Simulation summary

RuNiSi₄ in P4/mmm, #123, (101) surface plane, film 12.7 angstroms in thickness
functional: DFT (r2SCAN)
remark: doubtful: the cells may differ in a second way, such as a distortion that only some of them made, so their differences needn't come from the stated change
surface energy γ: 1.1 J/m²

anatase TiO₂, (110) surface plane, film 6.7 angstroms in thickness
functional: hybrid DFT (HSE06)
calculated direct gap Eg,dir: 3.776 eV
lab value: bulk TiO2 (anatase, I41/amd): smallest direct gap = 3.5 eV

alpha-MgCl₂ in R3̄m, #166
functional: PBE+D3(BJ)
calculated direct gap Eg,dir: 5.573 eV
lab value: band gap = 9.2 eV

Ti₂TaMo₃ in Cmmm, #65, (010) surface plane, film 6.9 angstroms in thickness
functional: WC
density of states N(E) averaged over approximately EF ± 0.2 eV: 1.154 states/eV per atom

4H hexagonal Ag, (0001) surface plane, film 11.8 angstroms in thickness
functional: DFT (LDA)
density of states N(E) averaged over approximately EF ± 0.2 eV: 0.284 states/eV per atom

ordered Ga₀.₅Al₀.₅N in R3̄m, #166, neutral Ga-on-Al antisite defect, 32-atom cell, chemical potentials of the pure elements
functional: SevenNet-l3i5 (machine-learned potential)
E_f: 2.5 eV

bcc Cr, (001) surface plane, film 5.6 angstroms in thickness
functional: rev-vdW-DF2
remark: doubtful
density of states N(E) averaged over approximately EF ± 0.2 eV: 1.497 states/eV per atom

Zn₂PBr in R3m, #160, atomically thin sheet, 1-layer
functional: PBE+D3(BJ)
remark: doubtful
electron affinity: 3.9 eV

Fe₂NiNO in I4mm, #107, (110) surface plane, film 5.9 angstroms in thickness
functional: DFT (PBE)
surface energy γ: 0.8 J/m²

BaB6 in R-3m, neutral O interstitial, under +3% of biaxial strain in the (111) plane, 28-atom cell
functional: B3LYP
calculated largest gap near EF: 0.985 eV
calculated occupied-unoccupied gap: 0.985 eV

alpha-HgS
functional: PBE+D3
calculated largest gap near EF: 1.236 eV
calculated occupied-unoccupied gap: 1.236 eV
lab value: band gap = 2.27 eV (roughly, an optical gap, at an unstated temperature)

CuAlSnO₄ in Imma, #74
functional: DFT (PBE)
formation energy from the elements: -1.6 eV/atom